r2SCAN meta-GGA gives orthorhombic LiAlSe₂ (space group No. 33) a G of 20 GPa and a Young's modulus of elasticity of 51 GPa.
Measurements on TmVO4 (I41/amd) find a volume of 12.66 Å³/atom (diffraction). r2SCAN meta-GGA predicts that zircon-type TmVO₄ has a volume of 12.8 Å3/atom.
r²SCAN+rVV10 gives orthorhombic HfRhZn (space group No. 62) a net spin moment of 0.00 μB/atom.
Boltzmann equation in the hybrid HSE06 predicts that monoclinic GaAl₂N₃ (space group No. 8) has a coherence (tunnelling) conductivity normalised to total κL at 300 K (HSE06 + BTE) of 0.10 %, a ratio of maximum to minimum directional lattice thermal conductivity at 300 K from the Boltzmann transport equation with HSE06 of 1.48, a lattice thermal conductivity along the least conductive direction at 300 K (BTE, HSE06) of 104.60 W m⁻¹ K⁻¹, an average fractional linewidth Γ/ω at T = 300 K from the HSE06 phonon BTE of 0.27 %, an orientationally averaged κph at T = 300 K from the BTE with HSE06 force constants of 129.22 W m⁻¹ K⁻¹ and an orientation-averaged phonon thermal conductivity at 300 K for a crystallite size of 20 nm, calculated with the HSE06 hybrid functional of 14.5 W m⁻¹ K⁻¹.
DFT (PBEsol) predicts that Ru3Ge7 (space group Im-3m) has a K0 of 152 GPa.
r2SCAN meta-GGA gives monoclinic ordered Hf₁.₅Zr₀.₅N (space group No. 6) a r2SCAN resistivity of a square wire of width 8 nm at 300 K of 26.1 μΩ·cm.
r2SCAN meta-GGA predicts that Cu2MgSiSe3S (space group Cm) has a calculated EP at the smallest direct gap of 2.59 eV.
r²SCAN+U with independent particles and HSE06's gap, at long wavelengths predicts that monoclinic Ca₂V₃O₈ (space group No. 12) (gap: HSE06, wavelength: 589, thickness: 50) has an independent-particle refractive index in the long-wavelength limit of 2.13 and an independent-particle birefringence Δn in the long-wavelength limit of 0.335.
r²SCAN+rVV10 predicts that orthorhombic CuGeON (space group No. 26) has a K0 of 79 GPa.
When BPO4 (I-4) is measured, the size of the birefringence is 0.0056 (at 589 nm) and the refractive index is 1.597 (high-cristobalite type, at 589 nm, mean index). r²SCAN0, of the electrons alone, at long wavelengths gives cristobalite-type BPO₄ (space group No. 82) a refractive index anisotropy (Δn) of 0.005 and an index of refraction of 1.556.
r2SCAN meta-GGA gives Ni5GeAs (space group P4/mmm) a K0 of 192 GPa.
r2SCAN meta-GGA predicts that rhombohedral SmAgO₂ (space group No. 166) has a ρ_calc of 6.80 g cm⁻³ and a decomposition energy ΔEd (compound minus competing phases) of 13 meV atom⁻¹.
r2SCAN meta-GGA predicts that rhombohedral Sr₆Nb₇O₂₁ (space group No. 148) has a formation enthalpy of -3.12 eV per atom.
HSE06 hybrid DFT predicts that monoclinic In₂TeS₄ (space group No. 12) (carriers: both) has a HSE06 electron effective mass along the lightest direction of 0.14 mₑ, a me* (HSE06, heaviest direction) of 0.58 mₑ, an assured HSE06 electron DOS effective mass of 0.28 mₑ, an n-type Fermi surface complexity factor Nv*K* from HSE06 of 1.2, an assured Nv*K* for electrons (HSE06) of 1.2 and a minimum vertical separation between the two lowest conduction bands near the CBM (HSE06) of 1.2 eV.
r2SCAN meta-GGA gives orthorhombic GaNb₃O₉ (space group No. 26) (remark: without LO-TO splitting) a highest optical phonon frequency at Γ of 991 cm^-1.
In the lab, GeSe2 (P21/c) shows a band gap of 2.5 eV (crystalline). In the lab, GeSe2 (amorphous) shows an optical gap of 2.18 eV (298 K, Tauc gap). In the lab, GeSe2 (orthorhombic) shows a density of 4.345 g/cm³. HSE06+D3 gives cristobalite-like GeSe2 (space group I-42d) a calculated smallest direct band-gap energy Eg,dir of 2.69 eV, a calculated Eg (with SOC) of 2.10 eV, a ρ_calc of 5.00 g cm⁻³ and a decomposition energy ΔEd (compound minus competing phases) of -36 meV atom⁻¹.